Computed values

MgCd2Zn3O6 (Cm) was studied in HSEsol, where its computed bandgap equals 2.0 eV.
Within DFT-PBEsol, the (010) surface plane of In3GaTe4 (P-1) (20.9 Å thick) is found to have a mean density of states in a window of roughly ±0.2 eV centred on E_F of 0.349 states/eV per atom.
When NbAs (I41md) is measured, the volume is 17.39 Å³/atom (diffraction). NbAs (I41md) was studied in PET-OMAD-S (machine-learned potential), where its volume equals 17 Å³ per atom.
Within DFT-PBE, neutral Sb on the As site (SbAs) in Ga2AlAsSb2 (Imm2) (30-atom simulation cell) is found to have a computed highest occupied to lowest unoccupied eigenvalue gap of 0.164 eV.
Measurements on LaB2C2 (P4/mbm) find a = 5.402, c = 3.959 Å (diffraction). LaB2C2 (P4/mbm) was studied in DFT-PBEsol, where its unit-cell edge length a equals 5.380 Å and its unit-cell edge length c equals 3.915 Å.
The (110) surface plane of HfZrO4 (I41/a) (5.4 Å thick) was studied in DFT-PBEsol, where its electron affinity χ equals 2.4 eV.
Within MACE-MPA-0 (machine-learned potential), AlGa7N8 (P3m1) is found to have an E_form of -0.7 eV per atom.
The (001) surface plane of rutile GeO2 (7.2 Å thick) was studied in revTPSS, where its ionization potential equals 7.0 eV.
Within DFT-PBEsol, In4Ga4As6SbP (Pm) is found to have a mean separation ⟨d⟩ between antimony and its 4 closest neighbors of 2.738 Å and a mean separation ⟨d⟩ between phosphorus and its 4 closest neighbors of 2.539 Å.
As measured, CeMn2Ge2 (I4/mmm) has a = 4.117, c = 10.872 Å (ThCr2Si2-type tetragonal, 4 K, neutron powder diffraction). Within DFT-PBEsol, CeMn2Ge2 (I4/mmm) is found to have a unit-cell edge length a of 3.936 Å, a unit-cell edge length c of 10.67 Å, a mass per unit volume of 7.941 g/cc, a mean nearest-neighbour distance of 2.532 Å and a minimum atomic pair distance r_min of 2.398 Å.
A P dopant on a S site (PS) in Hg4SeS3 (P-43m) (substituted fraction x = 1/12) was studied in DFT-PBEsol, where its unit-cell edge length a equals 5.946 Å, its mean dopant-site bond length (CN = 4) equals 2.445 Å and its relative change in volume per atom equals -0.360 %.
YAuH2O4 (Pm) was studied in MACE-MPA-0 (machine-learned potential), where its E_form equals -1.5 eV per atom.